Computed values

BiAg3S2Te2 (C2, monoclinic)
functional: mBEEF
V/N: 29 Å^3/atom

ZnTi4C2S (P-6m2, hexagonal)
functional: HSE06 hybrid DFT
V/N: 13 Å^3/atom

vacancy-ordered double perovskite TiCs2Br6
functional: r2SCAN meta-GGA
V/N: 35 Å^3/atom

KAlSiO4 (I-4)
functional: DFT (PBEsol)
V/N: 15 Å^3/atom
measured: KAlSiO4 (P63): volume 14.35 Å³/atom (diffraction)

ScCdSn (Cmcm)
functional: optPBE-vdW
V/N: 23 Å^3/atom

Ni3Sn-type InNi3
functional: r2SCAN+rVV10
V/N: 13 Å^3/atom

ZnRuY (P-6m2, hexagonal)
functional: DFT-LDA
V/N: 18 Å^3/atom

InCu (P63/mmc, hexagonal), +3% uniaxial strain along [1-100]
functional: r2SCAN meta-GGA
V/N: 19 Å^3/atom

PbSnTe2 (P4/mmm, tetragonal)
functional: WC
V/N: 33 Å^3/atom

D019 Co3W (P63/mmc, hexagonal), -2% biaxial strain in the (0001) plane
functional: r2SCAN meta-GGA
V/N: 11 Å^3/atom
measured: unstrained Co3W (P63/mmc): volume 11.69 Å³/atom (diffraction)

Hf2TaAl (P4/mmm)
functional: r2SCAN meta-GGA
V/N: 19 Å^3/atom

Al4As3Sb (R3m)
functional: MS-B86bl
V/N: 25 Å^3/atom